Simulation summary

- cubic Ta4GaTe4Se4 in F-43m: r²SCAN cell parameter a 10.96 Å; vs experiment: a = 10.842 Å (295 K, diffraction)
- monoclinic Mg11PbGe12O36 in C2: HSE06 cell parameter a 15.59 Å, length of lattice vector b 9.153 Å, unit-cell parameter c 10.09 Å